Task: estimate the GFN1-xTB (tight binding) result for Mo4SSe7 in Pm (+3% biaxial strain in the (001) plane) (remark: doubtful: it relaxed to a cell whose proportions differ from the given one's by over 8%).
Answer: mean atomic volume 21 Å³ per atom

Q: What does MACE-MPA-0+D3(BJ) (machine-learned potential) give for SnSi2O6 in C2?
A: The mean atomic volume is 14 Å³ per atom.

Task: estimate the MACE-MPA-0 (machine-learned potential) result for MoRe2O9 in P4/mmm (-2% biaxial strain in the (100) plane).
Answer: mean atomic volume 13 Å³ per atom

Task: estimate the LAK result for Na2PtO6 in R-3.
Answer: mean atomic volume 11 Å³ per atom

Q: What does PBE+D3(BJ) give for BiInSe2Te in R3m?
A: The mean atomic volume is 29 Å³ per atom.

Q: What does GGA-PBEsol give for Na2Hf3Cl8 in R3m?
A: The mean atomic volume is 22 Å³ per atom.

Q: What does GGA-PBE give for zinc silicon nitride in P3m1?
A: The mean atomic volume is 11 Å³ per atom.

Q: What does LDA give for MoC in P3m1?
A: The mean atomic volume is 11 Å³ per atom.

Task: estimate the GGA-PBE result for Ga4PAsSb2 in Cm (-2% biaxial strain in the (001) plane).
Answer: mean atomic volume 25 Å³ per atom

Q: What does GGA-PBEsol give for HfZr3Si4 in Pm?
A: The mean atomic volume is 17 Å³ per atom.

Task: estimate the r²SCAN result for Pd2Ni6Ge7Si in Pm (+1% biaxial strain in the (001) plane).
Answer: mean atomic volume 14 Å³ per atom

Q: What does rev-vdW-DF2 give for TaWSe4 in P-6m2 (+1% biaxial strain in the (0001) plane)?
A: The mean atomic volume is 22 Å³ per atom.

Q: What does r²SCAN give for AuGa8Sb in C222?
A: The mean atomic volume is 20 Å³ per atom.

Task: estimate the CHGNet 0.3.0+D3(BJ) (machine-learned potential) result for ZrSnSSe3 in P3m1 (+1% biaxial strain in the (0001) plane).
Answer: mean atomic volume 24 Å³ per atom

Q: What does GFN1-xTB (tight binding) give for γ-copper(I) bromide (started as zinc blende)?
A: The mean atomic volume is 25 Å³ per atom.
Experimentally, it has a volume of 23.09 Å³/atom (diffraction).

Q: What does GGA-PBEsol give for Mg2Cd2S3Se in P3m1?
A: The mean atomic volume is 24 Å³ per atom.